Computed values

With AMSET without the carriers' screening of phonons (r²SCAN's bands fitted to HSE06's, with spin-orbit coupling), we obtain for CaB$_2$C$_6$ (Fmm2) a Fröhlich scattering fraction for electrons in the impurity-free crystal at room temperature of 94 %, an AMSET n-type PF_best/PF_worst at room temperature and the optimal doping for the best axis of 4.4, a maximum n-type power factor along the best axis at room temperature (AMSET) of 17.1 μW/(cm K²), an n-type electrical conductivity from AMSET at a carrier density of 10¹⁹ cm⁻³ and T = 300 K of 239 S/cm and an electron mobility at n = 10¹⁹ cm⁻³ and 300 K (AMSET) of 149 cm²/Vs.

Calculations on CaBa$_3$Ge$_3$ (Cmcm) with r²SCAN yield a volume of 33.6 A^3/atom.

With r²SCAN+rVV10, we obtain for chalcopyrite GaLiTe$_2$ a κ$_L$ along a at room temperature (BTE, r2SCAN) of 5.28 W/(m K), a lattice thermal conductivity along the b axis at room temperature (BTE, r2SCAN) of 5.28 W/(m K), a lattice thermal conductivity along [001] at room temperature obtained by solving the BTE with r2SCAN force constants of 7.19 W/(m K), a phonon mean free path at 50% cumulative lattice thermal conductivity at room temperature (BTE, r2SCAN) of 104.6 nm, an isotropic average of the lattice thermal conductivity tensor at room temperature without isotopic disorder (phonon Boltzmann equation, r2SCAN meta-GGA) of 6.09 W/(m K) and a four-phonon contribution to the total scattering rate of heat-carrying phonons at room temperature (BTE, r2SCAN) of 20.0 %.

With r²SCAN+rVV10, we obtain for AlY$_3$Se$_6$ (Cmc2$_1$) a formation enthalpy of -1.89 eV/atom.

Calculations on GaZnCr$_4$C$_2$ (P-6m2) with GGA-PBEsol yield a calculated density of 7.11 g/cm3, an energy relative to competing phases of 30 meV atom⁻¹ and a total DOS at the Fermi energy of 0.71 per eV per atom.

With r²SCAN+U, we obtain for a (12-32)-oriented surface of CuLaO$_3$ (R-3c) a surface energy σ of 1.36 J/m².

Calculations on ZnInSbTe (R3m) with HSE06+D3 yield a theoretical lowest direct bandgap of 1.16 eV, a calculated density of 5.82 g/cm3 and an energy relative to competing phases of 45 meV atom⁻¹.

With r²SCAN, we obtain for the (010) surface of LaZnGe2 (P21/m) a surface energy σ of 0.61 J/m².

With r²SCAN+rVV10, we obtain for In$_4$Cs$_2$O$_7$ (P-31m) a formation enthalpy of -1.81 eV/atom.

With r²SCAN+rVV10, we obtain for the (101) surface of Cu3InTe4 (P-4m2) a surface energy σ of 0.45 J/m².

With r²SCAN, we obtain for β-Y$_2$Si$_2$O$_7$ (C2/m) a volume of 13.0 A^3/atom. As measured, it has a volume of 12.92 Å³/atom (280 K, diffraction).

With r²SCAN, we obtain for Hf$_5$N$_4$ (P-3m1) a calculated density of 13.64 g/cm3, an energy relative to competing phases of 20 meV atom⁻¹, an E$_{coh}$ of 7.45 eV/atom and a total DOS at the Fermi energy of 0.31 per eV per atom.

With harmonic phonons in HSE06 (as a correction to r²SCAN's), we obtain for WLaN$_3$ (R3c) a first moment of the normalized HSE06 phonon DOS of 361 cm⁻¹, a harmonic ZPVE at the HSE06 level of 67.1 meV atom⁻¹, a lowest phonon frequency at cell-doubling wavevectors (HSE06, negative if imaginary) of 76 cm⁻¹ and a maximum phonon frequency (HSE06) of 1014 cm⁻¹.

With r²SCAN+rVV10, we obtain for HoPO$_4$ (I4$_1$/amd) a calculated density of 6.17 g/cm3 and an energy relative to competing phases of -216 meV atom⁻¹.

Calculations on Sn2As2Te5 (Cm) with r²SCAN+rVV10 yield a formation enthalpy of -0.10 eV/atom.

Calculations on Mg$_4$SiS$_6$ (Cc) with r²SCAN yield a lattice thermal conductivity along the most conductive direction at room temperature (BTE, r2SCAN) of 1.39 W/(m K).